HSE run on Hf₃Ni₃Sb₄ in I4̄3d finished: calculated direct gap Eg^dir = 0.99 eV
HSE run on y-Y₂Si₂O₇ finished: calculated direct gap Eg^dir = 7.18 eV
HSE run on β-CuI in P3̄m1 finished: calculated direct gap Eg^dir = 2.95 eV; vs experiment: CuI (F-43m): band gap = 3.0 eV
HSE run on Li2BeO2 in Iba2 finished: calculated direct gap Eg^dir = 8.09 eV, crystallographic density Dx = 2.39 g/cm³
HSE run on HgXe in Pm3̄m finished: calculated direct gap Eg^dir = 3.87 eV
HSEsol run on Cs₂PtAs₂ in Cmcm finished: calculated direct gap Eg^dir = 1.71 eV, calculated band gap including spin-orbit coupling = 1.48 eV, crystallographic density Dx = 6.14 g/cm³, decomposition energy (negative if stable) = -50 meV per atom
r2SCAN+U run on NiHfF₆ in Fm3̄m finished: calculated direct gap Eg^dir = 5.58 eV
r²SCAN run on Cu₇Mn₂O₈ in P1̄ finished: calculated direct gap Eg^dir = 0.70 eV
r2SCANh run on TlMgF3 in R-3 finished: calculated direct gap Eg^dir = 5.44 eV, crystallographic density Dx = 5.30 g/cm³, decomposition energy (negative if stable) = 27 meV per atom
HSE run on SrP₂ in P2₁/c finished: calculated direct gap Eg^dir = 1.70 eV; vs experiment: smallest direct gap = 1.5 eV (UV-vis spectroscopy)
HSE run on LiPF₆ in R3̄ finished: calculated direct gap Eg^dir = 10.80 eV
HSE run on Ba₃La₂Sb₂Se₃ in R3m finished: calculated direct gap Eg^dir = 1.24 eV, crystallographic density Dx = 5.38 g/cm³, decomposition energy (negative if stable) = 72 meV per atom
HSE run on Sr₂MnTeO₆ in Fm3̄m finished: calculated direct gap Eg^dir = 2.37 eV, crystallographic density Dx = 5.80 g/cm³
HSE run on Cs₂YInCl₆ in Fm3̄m finished: calculated direct gap Eg^dir = 4.14 eV
HSE run on RbAgF₄ in I4/mcm finished: calculated direct gap Eg^dir = 4.10 eV
HSE run on NaV2O5 in Pmmn finished: calculated direct gap Eg^dir = 1.54 eV; vs experiment: optical gap = 0.9 eV (single crystal, 300 K, ellipsometry)
HSE run on KNbO2 in P63/mmc finished: calculated direct gap Eg^dir = 2.30 eV, crystallographic density Dx = 5.44 g/cm³
GGA-PBE run on NaCr3Se5 in Cm finished: calculated direct gap Eg^dir = 0.41 eV
r²SCAN run on spinel Co₂FeS₄ finished: calculated direct gap Eg^dir = 0.33 eV
HSE run on LiBaTaO₄ in I4̄ finished: calculated direct gap Eg^dir = 6.39 eV, crystallographic density Dx = 5.53 g/cm³, decomposition energy (negative if stable) = 77 meV per atom
HSE run on LuCu₅S₄ in C2/c finished: calculated direct gap Eg^dir = 2.40 eV
HSE run on KIn(CN₂)₂ in C2/c finished: calculated direct gap Eg^dir = 4.09 eV
HSE run on TlAuF4 in P4/mbm finished: calculated direct gap Eg^dir = 2.97 eV
r²SCAN run on CsSCN in Cm finished: calculated direct gap Eg^dir = 4.69 eV
HSE run on GeF₂ in P2₁3 finished: calculated direct gap Eg^dir = 5.62 eV
HSE run on CsB₃O₅ in Fdd2 finished: calculated direct gap Eg^dir = 6.54 eV; vs experiment: CsB3O5 (P212121): optical gap = 7.42 eV (absorption edge)
HSEsol run on Cs₂AgCl₄ in Cmce finished: calculated direct gap Eg^dir = 1.34 eV, crystallographic density Dx = 3.77 g/cm³, decomposition energy (negative if stable) = -5 meV per atom
r2SCAN+U run on MnO₂ in P6₃/m finished: calculated direct gap Eg^dir = 1.79 eV; vs experiment: MnO2 (pyrolusite, P42/mnm): band gap = 0.25 eV
GGA-PBE run on Li₂BeCl₄ in I4̄ finished: calculated direct gap Eg^dir = 6.09 eV
r2SCAN+rVV10 run on EuPO₂N in Cmc2₁ finished: calculated direct gap Eg^dir = 0.27 eV
r²SCAN run on CoReO₄Br in P6₃mc finished: calculated direct gap Eg^dir = 1.43 eV
HSEsol run on MgInPTe in I212121 finished: calculated direct gap Eg^dir = 1.70 eV, crystallographic density Dx = 4.30 g/cm³, decomposition energy (negative if stable) = 84 meV per atom